Hf3S8Zr, sheet by HSE06 => electron affinity 4.94 eV
BGaSb2 (R3m) by MACE-MPA-0 (machine-learned potential) => formation energy 0.27 eV per atom
Li3NbS4 (P-43m) by PBE => calculated smallest direct gap 3.056 eV
1T-titanium diselenide, -1.6% biaxial strain parallel to (0001) by LDA => lowest optical phonon at the zone centre (negative if imaginary) 142.8 cm⁻¹
Si2Sn (P3m1) by LDA (remark: doubtful) => density of states within about 0.4 eV of the Fermi level 0.146 states/eV per atom
bcc iron (Im-3m), +1% biaxial strain parallel to (001) by PBE => volume 11.5 Å³ per atom [experimental value: unstrained Fe (Im-3m): volume = 11.76 Å³/atom (298 K, diffraction)]
Cd2SSe (P-4m2), -0.75% biaxial strain parallel to (001) by PBE => energy relative to the unstrained cell 0.522 meV/atom, mean in-plane stress, positive in tension -0.351 GPa
B4GeZn (Pmmm), pressurized to 3 GPa by PET-OMat-S (machine-learned potential) => volume 9.6 Å³ per atom